We ran HSE06@PBE on rhombohedral AgO3Ta (R-3c, rhombohedral) and found that its theoretical bandgap energy is 3.76 eV.
When hexagonal Al2InN3 (P63mc, hexagonal) (applied [1-100]–[0001] shear of +3.38%) is calculated with DFT (r2SCAN), the theoretical bandgap energy is 1.71 eV.
We ran DFT (r2SCAN) on rhombohedral ordered AlP0.5As0.5 (R3m, rhombohedral) and found that its theoretical bandgap energy is 1.71 eV.
In experiments on unstrained O2Si (phase not stated), the band gap is 9.0 eV (indirect). We ran HSE06@PBE on hexagonal O2Si (P6322, hexagonal) (biaxially strained by +2.4% in the (0001) plane, cell otherwise fixed) and found that its theoretical bandgap energy is 7.16 eV.
When CaCl2-type CaBr2 (Pnnm) is calculated with PBEsol0, the theoretical bandgap energy is 6.59 eV.
We ran WC on tetragonal Li6O5Pb (I4mm, tetragonal) and found that its theoretical bandgap energy is 1.51 eV.
We ran DFT (r2SCAN) on hexagonal B2Ni13Y3 (P6/mmm, hexagonal) (P = 3 GPa) and found that its theoretical bandgap energy is 0.00 eV.
In experiments on CaMoO6Sr2 (P21/c) at ambient pressure, the optical gap is 2.7 eV (at room temperature, from the onset of optical absorption). When cubic CaMoO6Sr2 (Fm-3m, cubic) (P = 2 GPa) is calculated with hybrid DFT (HSE06), the theoretical bandgap energy is 3.45 eV.
We ran revPBE on an isolated sheet of HfSe6Sn2 (biaxial in-plane strain ε = +1.5%) and found that its theoretical bandgap energy is 0.44 eV.
When monoclinic CdPb5Te6 (C2/m, monoclinic) (uniaxial [010] strain of +1.5%) is calculated with DFT (PBE), the theoretical bandgap energy is 0.70 eV.
We ran DFT (PBEsol) on In3SbSe3Te3 (Cm) and found that its theoretical bandgap energy is 0.00 eV.
When tetragonal O6PbSrZr2 (I-42m, tetragonal) (+1.5% biaxial strain parallel to (001)) is calculated with HSE03, the theoretical bandgap energy is 4.32 eV.
When GaBP2 (P-4m2) is calculated with HSEsol, the theoretical bandgap energy is 1.05 eV.
When ZrWC (P3m1) (-2.25% biaxial strain in the (11-20) plane, other dimensions held) is calculated with DFT (PBEsol), the theoretical bandgap energy is 0.00 eV.
We ran PW91 on orthorhombic B2CGePb (Ima2, orthorhombic) (P = 9 GPa) and found that its theoretical bandgap energy is 0.00 eV.
We ran PBE0@PBE on monoclinic LaLuO7Si2 (C2, monoclinic) (applied [100]–[010] shear of +6.75%) and found that its theoretical bandgap energy is 7.47 eV.
When CdZnO2 (P-4m2) is calculated with DFT (PBE) (remark: doubtful: the gap is so narrow that the bands may be crossed or inverted), the theoretical bandgap energy is 0.10 eV.
When monoclinic ordered Sn0.5Ge2Si0.5N4 (Pm, monoclinic) (uniaxial [100] strain of -0.8%) is calculated with HSE06@PBE, the theoretical bandgap energy is 3.32 eV.
We ran DFT (r2SCAN) on cubic Be2C (Fm-3m, cubic) (+1.6% biaxial strain parallel to (110)) and found that its theoretical bandgap energy is 1.32 eV.
We ran DFT (PBEsol) on TaWMo2P4 (Amm2) (-1% biaxial strain in the (001) plane) and found that its theoretical bandgap energy is 0.00 eV.
Measurements on unstrained NiSi (Pnma) find a band gap of 0 eV (metallic, no gap). When MnP-type NiSi (Pnma, orthorhombic) (-1.6% biaxial strain parallel to (010)) is calculated with DFT (PBE), the theoretical bandgap energy is 0.00 eV.
We ran HSE06@PBE on monoclinic GeN4Si2 (Pm, monoclinic) (uniaxial [010] strain of +1.5%) and found that its theoretical bandgap energy is 5.01 eV.
We ran r2SCAN+rVV10 on orthorhombic AgNaO (Pnma, orthorhombic) (P = 8 GPa) and found that its theoretical bandgap energy is 0.00 eV.
When LiHTa2O6 (R3) is calculated with HSE03, the theoretical bandgap energy is 4.60 eV.